Calculated properties

We ran r2SCAN on CoF4Li (space group Cc) and found that its average volume per atom is 10.5 A^3/atom. Measurements on CoF4Li (P21/c) find a volume of 10.65 Å³/atom (diffraction). When NaAcCl4 (space group I41/a) is calculated with PBE, the magnetic moment is 0.00 μB/atom. We ran G0W0@HSE06 on AgF3Ni (space group C2/m) (start: HSE06) and found that its bandgap from single-shot GW on top of HSE06 is 4.59 eV, its minimum spin-conserving direct band gap (HSE06+G0W0) is 4.97 eV, its energy separation between spin-up and spin-down conduction band minima from one-shot GW on HSE06 is 0.00 eV and its splitting between majority- and minority-spin valence band edges in HSE06-based G0W0 is 0.14 eV. We ran PBE on Cs2Ga2Se5 (space group C2/c) and found that its average volume per atom is 36.1 A^3/atom. We ran r2SCAN on LiO2Tl (space group I4_1/amd) and found that its crystal density is 8.46 g/cm3 and its cohesive energy of the solid is 3.57 eV/atom. We ran r2SCAN on Ac2InIr2 (space group C2/c) and found that its average volume per atom is 25.7 A^3/atom. When CsBiF6 (space group Fm-3m) is calculated with G0W0 with spin-orbit coupling, the theoretical band gap is 8.58 eV. We ran r2SCAN+rVV10 on GeSiTi (space group Cmcm) and found that its average volume per atom is 15.0 A^3/atom.